DFT results

Mo3 Te1 (Fm-3m)
functional: LDA
density: 10.82 g/cm^3
mean distance to the closest neighbouring atom: 2.746 Å
unit-cell edge length a: 6.341 Å
average Mo-site bond length (8 nearest neighbors): 2.746 Å

Al3 N4 Ti1 (P-43m)
functional: PBEsol
density: 3.519 g/cm^3
mean distance to the closest neighbouring atom: 1.914 Å
unit-cell edge length a: 4.435 Å
average Ti-site bond length (4 nearest neighbors): 1.957 Å

tetragonal yttrium(III) phosphate
functional: PBE
density: 4.145 g/cm^3
mean distance to the closest neighbouring atom: 1.686 Å
unit-cell edge length a: 6.976 Å
lattice parameter c: 6.054 Å
average Y-site bond length (8 nearest neighbors): 2.361 Å
observed: density 4.31 g/cm³, a = 6.88, c = 6.019 Å (xenotime (zircon-type) tetragonal, 300 K, powder XRD)

Ni1 Si1 V1 (F-43m)
functional: PBE
density: 5.554 g/cm^3
mean distance to the closest neighbouring atom: 2.374 Å
unit-cell edge length a: 5.481 Å
average V-site bond length (4 nearest neighbors): 2.374 Å

F4 Na3 Rb1 (Cmmm)
functional: PBE
density: 3.037 g/cm^3
mean distance to the closest neighbouring atom: 2.431 Å
unit-cell edge length a: 7.129 Å
cell parameter along the b axis: 10.05 Å
lattice parameter c: 3.516 Å
average Na-site bond length (6 nearest neighbors): 2.460 Å

C1 Hf2 Mo3 N3 Si1 (Imm2)
functional: PBEsol
density: 9.695 g/cm^3
mean distance to the closest neighbouring atom: 2.143 Å
unit-cell edge length a: 3.084 Å
cell parameter along the b axis: 4.356 Å
lattice parameter c: 18.53 Å

TaNb3P4 (P3m1)
functional: PBEsol
density: 6.450 g/cm^3
mean distance to the closest neighbouring atom: 2.400 Å
unit-cell edge length a: 3.351 Å
lattice parameter c: 15.45 Å
average P-site bond length (4 nearest neighbors): 2.419 Å

gadolinium manganite (R-3c)
functional: PBE
remark: not the ground state
density: 7.470 g/cm^3
mean distance to the closest neighbouring atom: 2.051 Å
unit-cell edge length a: 5.533 Å
lattice parameter c: 13.09 Å
average Gd-site bond length (3 nearest neighbors): 2.278 Å

B2 TiCu (Pm-3m), CsCl-type before relaxation
functional: PBEsol
density: 6.631 g/cm^3
mean distance to the closest neighbouring atom: 2.627 Å
unit-cell edge length a: 3.033 Å
shortest interatomic distance involving Cu: 2.627 Å
observed: TiCu (amorphous): density 6.25 g/cm³

Al1 As1 Cu1 I1 (R3m)
functional: PBE+D3(BJ)
density: 5.404 g/cm^3
mean distance to the closest neighbouring atom: 2.503 Å
unit-cell edge length a: 3.841 Å
lattice parameter c: 21.10 Å
average I-site bond length (3 nearest neighbors): 2.855 Å

Al3 Au1 (Fm-3m)
functional: PBE
density: 6.654 g/cm^3
mean distance to the closest neighbouring atom: 2.824 Å
unit-cell edge length a: 6.522 Å
average Al-site bond length (8 nearest neighbors): 2.824 Å

As2 Ge1 O1 Si1 (Cc)
functional: PBEsol
density: 4.340 g/cm^3
mean distance to the closest neighbouring atom: 1.981 Å
unit-cell edge length a: 10.53 Å
cell parameter along the b axis: 6.351 Å
lattice parameter c: 6.099 Å
cell angle beta (conventional cell): 90.41 degrees

Ba2 O6 P1 Sb1 (Fm-3m)
functional: LDA
density: 6.784 g/cm^3
mean distance to the closest neighbouring atom: 2.017 Å
unit-cell edge length a: 8.002 Å
average O-site bond length (2 nearest neighbors): 2.001 Å

CaPbPBr (Pmm2)
functional: r²SCAN
density: 3.834 g/cm^3
mean distance to the closest neighbouring atom: 2.738 Å
unit-cell edge length a: 4.117 Å
cell parameter along the b axis: 4.663 Å
lattice parameter c: 8.080 Å
average Ca-site bond length (4 nearest neighbors): 2.804 Å

half-Heusler YNiBi (F-43m)
functional: PBE
density: 8.653 g/cm^3
mean distance to the closest neighbouring atom: 2.811 Å
unit-cell edge length a: 6.493 Å
average Y-site bond length (4 nearest neighbors): 2.811 Å
observed: a = 6.412 Å (polycrystal)

Co1 Cu1 Pd1 Sn1 (P3m1)
functional: PBEsol
density: 9.108 g/cm^3
mean distance to the closest neighbouring atom: 2.431 Å
unit-cell edge length a: 3.876 Å
lattice parameter c: 4.870 Å
average Pd-site bond length (6 nearest neighbors): 2.535 Å

TiNbCN (P4/mmm)
functional: r²SCAN
density: 6.617 g/cm^3
mean distance to the closest neighbouring atom: 2.175 Å
unit-cell edge length a: 3.102 Å
lattice parameter c: 4.350 Å
average Ti-site bond length (6 nearest neighbors): 2.187 Å

La2RuBiO6 (Fm-3m)
functional: LDA
density: 8.089 g/cm^3
mean distance to the closest neighbouring atom: 2.159 Å
unit-cell edge length a: 8.250 Å
average Bi-site bond length (6 nearest neighbors): 2.187 Å

Mg2 S4 Se1 Zn3 (R3m)
functional: PBEsol
density: 3.548 g/cm^3
mean distance to the closest neighbouring atom: 2.361 Å
unit-cell edge length a: 3.911 Å
lattice parameter c: 47.89 Å
average Mg-site bond length (4 nearest neighbors): 2.421 Å

Ga5 Sb1 Se4 Te5 (Cm)
functional: LDA
density: 6.049 g/cm^3
mean distance to the closest neighbouring atom: 2.557 Å
unit-cell edge length a: 19.96 Å
cell parameter along the b axis: 3.821 Å
lattice parameter c: 10.94 Å
cell angle beta (conventional cell): 110.4 degrees

S3 Sn1 Zn2 (P3m1)
functional: PBEsol
density: 4.208 g/cm^3
mean distance to the closest neighbouring atom: 2.380 Å
unit-cell edge length a: 3.812 Å
lattice parameter c: 10.84 Å
average Sn-site bond length (4 nearest neighbors): 2.791 Å

Ge1 Nb2 Si1 V2 (P4mm)
functional: PBEsol
density: 7.306 g/cm^3
mean distance to the closest neighbouring atom: 2.550 Å
unit-cell edge length a: 3.544 Å
lattice parameter c: 7.030 Å
Nb-site bond distance averaged over the first neighbor shell: 2.840 Å

O6 Pb2 Sn1 Zr1 (Pmm2)
functional: PBEsol
density: 8.494 g/cm^3
mean distance to the closest neighbouring atom: 2.129 Å
unit-cell edge length a: 4.109 Å
cell parameter along the b axis: 8.174 Å
lattice parameter c: 4.193 Å
average Zr-site bond length (5 nearest neighbors): 2.060 Å

rock-salt boron monophosphide
functional: PBEsol
density: 3.511 g/cm^3
mean distance to the closest neighbouring atom: 2.146 Å
unit-cell edge length a: 4.292 Å
shortest interatomic distance involving B: 2.146 Å
observed: BP (zincblende, F-43m): density 2.91 g/cm³

lithium iron arsenide (P4/nmm)
functional: PBE
density: 5.213 g/cm^3
mean distance to the closest neighbouring atom: 2.465 Å
unit-cell edge length a: 3.781 Å
lattice parameter c: 6.137 Å
average Li-site bond length (9 nearest neighbors): 2.761 Å
observed: a = 3.791, c = 6.364 Å (X-ray powder diffraction)

Sc2CaS4 (Fd-3m)
functional: PBE
density: 2.541 g/cm^3
mean distance to the closest neighbouring atom: 2.622 Å
unit-cell edge length a: 11.05 Å
average Sc-site bond length (6 nearest neighbors): 2.614 Å

tetragonal tungstia (P4/ncc)
functional: PBEsol
density: 7.069 g/cm^3
mean distance to the closest neighbouring atom: 1.837 Å
unit-cell edge length a: 5.273 Å
lattice parameter c: 7.835 Å
shortest interatomic distance involving W: 1.772 Å
observed: a = 5.288, c = 7.863 Å (diffraction); WO3 (P21/c): density 7.16 g/cm³ (specific gravity)

N8 Sn3 Zr3 (Imm2)
functional: PBE
density: 6.388 g/cm^3
mean distance to the closest neighbouring atom: 2.133 Å
unit-cell edge length a: 6.444 Å
cell parameter along the b axis: 6.491 Å
lattice parameter c: 9.221 Å
Sn-site bond distance averaged over the first neighbor shell: 2.185 Å

Ga1 In1 N1 Sb1 (R3m)
functional: rev-vdW-DF2
density: 6.604 g/cm^3
mean distance to the closest neighbouring atom: 2.236 Å
unit-cell edge length a: 3.213 Å
lattice parameter c: 27.03 Å
In-site bond distance averaged over the first neighbor shell: 2.280 Å

Co1 Pd1 Si1 (F-43m)
functional: PBE
density: 7.707 g/cm^3
mean distance to the closest neighbouring atom: 2.383 Å
unit-cell edge length a: 5.504 Å
average Co-site bond length (4 nearest neighbors): 2.383 Å

As2 Ga5 P3 (R3m)
functional: PBEsol
density: 4.657 g/cm^3
mean distance to the closest neighbouring atom: 2.372 Å
unit-cell edge length a: 3.907 Å
lattice parameter c: 47.85 Å
average Ga-site bond length (4 nearest neighbors): 2.393 Å

RuZr3Ni2Si3 (P3m1)
functional: PBE
density: 6.139 g/cm^3
mean distance to the closest neighbouring atom: 2.517 Å
unit-cell edge length a: 4.050 Å
lattice parameter c: 10.98 Å
average Ru-site bond length (8 nearest neighbors): 2.698 Å